(100)-oriented tetragonal Pb₄SnSe₂Te₃ surface in I4mm, tetragonal, 8.9 Å thin film | WC | electron affinity χ 3.83 eV
MnNiGe in Pnma, (001) surface, 14.0 Å film | DFT (PBEsol) | electron work function 4.44 eV
triclinic Nb₄GeSe₈ in P1̄, triclinic | mBEEF | DOS near EF (about ±0.4 eV) 0.494 states/eV per atom
beta-InSe, point defect Sr_In, on 1 of 16 sublattice sites | PET-OMat-S+D3(BJ) (machine-learned potential) | substitution energy -0.61 eV
trigonal WInO₄ in P3̄m1, trigonal | DFT (PBEsol) | E_f -1.86 eV/atom
trigonal FrK₂H₃ in P3̄m1, trigonal | hybrid DFT (HSE06) | theoretical band gap Eg 3.35 eV
tetragonal ordered Sr₀.₈Ca₀.₂Te in I4/mmm, tetragonal | DFT (PBEsol) | Debye temperature from elastic constants 216.3 K
hexagonal K₆InTe₄Cl in P6₃mc, hexagonal, point defect Sb_Te (4-fold site), on 1 of 8 sublattice sites | DFT (PBEsol) | total spin magnetic moment of the cell 1 μB | largest on-site spin moment 0.348 μB
monoclinic ScAg₃AsPO₈ in Cm, monoclinic | SevenNet-l3i5 (machine-learned potential) (remark: doubtful: the cell and its end members may not have kept one structure) | energy of mixing ΔE_mix (reference states: ScAg₃As₂O₈ and ScAg₃P₂O₈, both in space group C2/m) 1.271 meV/atom
MgGaNO in Pca21, (100) surface, 11.2 Å film | HISS | theoretical band gap Eg 3.55 eV
(010)-oriented monoclinic SrCF surface in C2/m, monoclinic, 8.1 Å thin film | DFT (r2SCAN) | electron affinity χ 1.09 eV
rhombohedral Sb₂SSe₂ in R3m, rhombohedral | r²SCAN+D3(BJ) | theoretical minimum direct band gap 0.527 eV [lab value: Sb2SSe2 (alloy, Pnma): band gap 1.25 eV (nanostructure, optical absorption)]
Sc2Ni3Ge2 in Cm | DFT (PBEsol) | atomic volume 14.5 A^3/atom
monoclinic MgPbSn₄Se₆ in P2/m, monoclinic, neutral point defect V_Sn (site 2 of 2), supercell of 24 atoms | hybrid DFT (HSE06) | theoretical energy gap between occupied and unoccupied states 0.000 eV
(001)-oriented orthorhombic Ta₆RhPt₅ surface in Immm, orthorhombic, 17.8 Å thin film | r²SCAN+SOC | DOS near EF (about ±0.2 eV) 0.675 states/eV per atom
orthorhombic Mn₃Ir₄Ga in Pmmm, orthorhombic, neutral point defect Heᵢ, supercell of 32 atoms | DFT (r2SCAN) | DOS near EF (about ±0.4 eV) 0.708 states/eV per atom | spin polarization P close to the Fermi level 28.00 % | total spin magnetic moment of the cell 40.81 μB | largest on-site spin moment 3.558 μB
(100)-oriented tetragonal CaMnIrGe₂ surface in I4̄m2, tetragonal, 8.0 Å thin film | v2-sregTM | electron work function 3.78 eV
monoclinic Cu₁₁Ga₃ in Pm, monoclinic, point defect In_Ga (site 1 of 2), on 1 of 6 sublattice sites | rVV10 (remark: doubtful: it includes the strain energy of another functional's geometry) | substitution energy 0.58 eV
tetragonal Ti₄In₂C in I4₁/amd, tetragonal | HSE12s | theoretical band gap Eg 0.00 eV
monoclinic CaY₂ZrP₄ in P2/m, monoclinic, point defect Sc_Zr, on 1 of 4 sublattice sites | hybrid DFT (HSE06) (remark: doubtful: it includes the strain energy of another functional's geometry) | substitution energy 0.33 eV
(112̄0)-oriented monoclinic PtPd₂Au surface in C2/m, monoclinic, 8.3 Å thin film | DFT (r2SCAN) | electron work function 5.03 eV
rhombohedral RbCrSe₂ in R3̄m, rhombohedral, neutral point defect Crᵢ, supercell of 28 atoms | hybrid DFT (HSE06) (remark: doubtful) | theoretical widest band gap in the vicinity of the Fermi level 1.064 eV
(112̄0)-oriented rhombohedral Ba₂PtGa surface in R3m, rhombohedral, 9.0 Å thin film | HISS | theoretical band gap Eg 0.00 eV
tetragonal CoPtPdCu in P4mm, tetragonal, point defect Fe_Co, on 1 of 8 sublattice sites | DFT (r2SCAN) | substitution energy -0.72 eV
orthorhombic CN in Pnnm, orthorhombic, point defect Se_N, on 1 of 32 sublattice sites | optB88-vdW | total spin magnetic moment of the cell 1 μB | largest on-site spin moment 0.365 μB
monoclinic Sc₄N₂Se₃ in C2/m, monoclinic, point defect Ge_N, on 1 of 6 sublattice sites | DFT (PBEsol) | substitution energy 4.51 eV
CaCuBi in P63mc, (10-10) surface, 11.9 Å film | DFT (PBEsol) | ⟨dNN⟩ 2.775 Å | height difference between the highest and lowest nuclei in the film 10.70 Å | smallest interatomic separation 2.552 Å
cubic Sr₂TiAlO₆ in Fm3̄m, cubic, point defect Y_Sr, on 1 of 8 sublattice sites | DFT (r2SCAN) | substitution energy -3.11 eV
trigonal ordered Mg₀.₂₅Cd₀.₇₅Se in P3m1, trigonal, neutral point defect V_Cd (site 3 of 3), 32-atom cell, μi = μi(pure element) | PET-OMat-S (machine-learned potential) | formation energy E_f 3.14 eV
rhombohedral Hf₅N₄ in R3̄m, rhombohedral, point defect Ti_Hf (site 1 of 3), on 1 of 20 sublattice sites | DFT (r2SCAN) | substitution energy -0.05 eV
monoclinic GaVO₄ in C2/m, monoclinic | optB88-vdW | directionally averaged hole effective mass (harmonic mean) 1.983 m_e
(001)-oriented triclinic V₃Mo₃Al surface in P1̄, triclinic, 11.4 Å thin film | DFT (r2SCAN) | DOS near EF (about ±0.2 eV) 0.883 states/eV per atom